First-principles data

[MACE-MPA-0 (machine-learned potential)] VNi7 [P-6m2]: volume = 11.1 Å³ per atom
[r2SCAN+D3(BJ)] C9H5N [No. 2], 0.5 GPa (remark: doubtful): mean electron mass = 2.12 electron masses
[SevenNet-l3i5 (machine-learned potential)] ordered GeSe0.25S0.25Te0.5 [No. 82] (remark: without LO-TO splitting): top optical phonon = 176 cm⁻¹
[PET-OMat-S (machine-learned potential)] B8 Co3 Ni5 [No. 8]: volume = 7.9 Å³ per atom
[QSGW] AgGaS2 [P3m1]: calculated smallest direct gap = 2.588 eV [experiment: AgGaS2 (I-42d): band gap = 2.7 eV (77 K, photoluminescence excitation)]
[r2SCAN] ordered In0.625Ga0.375P [No. 12]: lattice constant a = 13.15 Å, lattice constant b = 7.571 Å, lattice constant c = 6.560 Å, density = 5.560 g/cm³, mean distance to the nearest neighbour = 2.621 Å, β of the conventional cell = 109.4 °
[PBEsol] Co6 Rh1 Ru3 [No. 156], uniaxial [1-100] strain of +4.5%, laterally clamped: density of states within about 0.2 eV of the Fermi level = 1.128 states/eV per atom, spin polarisation near the Fermi level = -11.64 %, largest spin moment on one atom = 1.730 μB, energy relative to the unstrained cell = 39.91 meV/atom, uniaxial stress, positive in tension = 18.39 GPa
[r2SCAN] Ag1 In1 Sn1 [No. 160]: volume = 23.5 Å³ per atom
[HSE06] wurtzite InP [P63mc], +0.75% shear strain between [0001] and [1-100]: calculated smallest direct gap = 1.470 eV, hole mass (harmonic mean over directions) = 0.226 m_e, energy relative to the unstrained cell = 0.137 meV/atom, shear stress = 0.223 GPa [experiment: InP (P63mc): band gap = 1.42 eV (nanostructure, 300 K, photoluminescence), hole mass = 0.25 m_e (nanostructure, in the basal plane, magneto-photoluminescence up to 29 T)]
[r2SCAN] Cu3 Ni2 Pd4 Sn3 [No. 156], 2 GPa: volume = 14.6 Å³ per atom
[r2SCAN] As1 Cu1 O1 Pd1 [No. 129], +0.75% isotropic strain within the (001) plane: strain normal to the (001) plane = -0.903 %
[PBEsol] Cs1 Li1 S2 Zn1 [No. 119]: shear modulus (Hill average) = 22.86 GPa, Young's modulus (Hill average) = 55.96 GPa, elastic constant C11 = 77.11 GPa, elastic constant C12 = 12.10 GPa, elastic constant C13 = 19.41 GPa
[PBEsol] In1 S1 Sc2 [No. 166], under uniaxial strain of +3% in the [1-100] direction: volume = 20.5 Å³ per atom
[PET-OMat-S (machine-learned potential)] Cu4 Zn1 Zr1 [No. 216]: shear modulus (Hill average) = 52.47 GPa, Young's modulus (Hill average) = 138.2 GPa, elastic constant C11 = 172.8 GPa, elastic constant C12 = 102.3 GPa, elastic constant C44 = 68.51 GPa, Poisson's ratio (Hill average) = 0.317
[r2SCAN] L12 VRh3: density of states within about 0.2 eV of the Fermi level = 0.556 states/eV per atom, mean Fermi velocity = 5.100 10⁵ m/s
[SevenNet-0 (machine-learned potential)] Ag1 Ge1 Pd2 Si2 Y3 [No. 38], under uniaxial strain of +3% in the [100] direction: energy relative to the unstrained cell = 4.782 meV/atom, uniaxial stress, positive in tension = 2.638 GPa
[AM05] Cu4 Mn1 Te4 [No. 121]: net moment = 0.38 μB per atom
[PBEsol+DMFT] NaNbS2 [P-6m2]: largest lasting moment of a d shell in the paramagnet = 0.000 μB, largest instantaneous moment of a d shell = 1.656 μB
[LDA] Ca2CdO2I2 [C2/m]: lowest optical phonon at the zone centre (negative if imaginary) = 61.97 cm⁻¹
[EV93] Cu2NbVO6 [R3], -1.5% uniaxial strain along [0001] (remark: doubtful): mean electron mass = 2.26 electron masses
[evGW@r2SCAN] CdHgZn2S4 [Pm]: calculated band gap = 2.30 eV
[HSE06] Cu1 F4 Ge1 [No. 15], at the lattice parameters of MnGeF4: net moment = 0.17 μB per atom
[MS-B86bl] carbon diselenide [No. 64]: onset of strong absorption (10 per μm) = 2.550 eV, reflectance at 589 nm = 24.52 %, refractive index at 589 nm = 2.962, extinction coefficient at 589 nm = 0.000, refractive index at 193 nm = 1.362, extinction coefficient at 193 nm = 0.481
[MS1] Ag3 C6 Cd1 K1 N6 [No. 149], +1.5% isotropic strain within the (0001) plane: calculated smallest direct gap = 2.853 eV
[r2SCAN] ordered Cs0.5Rb0.5H [No. 123] (remark: doubtful: it includes the strain energy of another functional's geometry): energy of formation = -0.23 eV per atom
[vdW-DF3-opt2] Al1 Na1 S1 Te1 [No. 24] (remark: doubtful: it includes the strain energy of another functional's geometry): energy of formation = -0.98 eV per atom
[DD-RSH-CAM] Ag2 Cs2 Se4 Zr1 [No. 21]: calculated smallest direct gap = 3.906 eV
[HSE06+BSE] GaVO4 [Cmcm]: binding energy of the lowest direct exciton = 1.103 eV, energy of the lowest bright exciton = 3.956 eV, refractive index at 589 nm with excitons = 2.151
[r2SCAN+rVV10] Mo1 Nb1 S8 W2 [No. 156], under uniaxial strain of +2.4% in the [1-100] direction: lattice constant a = 3.265 Å, lattice constant c = 24.68 Å, density = 6.017 g/cm³, mean distance to the nearest neighbour = 2.422 Å, shortest distance from S to its first shell of neighbours = 2.411 Å, longest distance from S to its first shell of neighbours = 2.462 Å
[rev-vdW-DF2] B1 Ga1 N2 [No. 39], 2 GPa (remark: doubtful): mean electron mass = 0.55 electron masses
[PBEsol] Te1 Ti3 [No. 223], under uniaxial strain of +2% in the [001] direction: density of states within about 0.2 eV of the Fermi level = 1.483 states/eV per atom, energy relative to the unstrained cell = 4.000 meV/atom, uniaxial stress, positive in tension = 3.375 GPa
[PBEsol] PbMgLa2O5 [Immm]: volume = 14.9 Å³ per atom